First-principles data

[PBE+D3] AlCu [R-3m] (remark: doubtful: it includes the strain energy of another functional's geometry): E_form = -0.16 eV atom⁻¹; vs experimental value: AlCu (η2, C2/m): formation enthalpy -39.9 kJ/mol
[GFN1-xTB (tight binding)] tungsten disulfide [P6_3/mmc], +0.75% [1-100] uniaxial strain: average volume per atom = 17.2 A^3/atom; vs experimental value: unstrained WS2 (P63/mmc): volume 17.68 Å³/atom (diffraction)